crystal; space group; system; theory; remark; lattice constant a [Å]; lattice constant b [Å]; lattice constant c [Å]; density [g/cm³]; mean distance to the nearest neighbour [Å]; shortest distance from Li to its first shell of neighbours [Å]; experiment
CoLiF₄; P2₁/c, No. 14; -2% [100] uniaxial strain; DFT-PBE; not the ground state; 5.395; 4.816; 5.592; 3.534; 1.916; 1.995; CoLiF4 (P21/c): a = 5.435, b = 4.653, c = 5.539 Å (170 K, neutron powder diffraction, on the paper's own axes)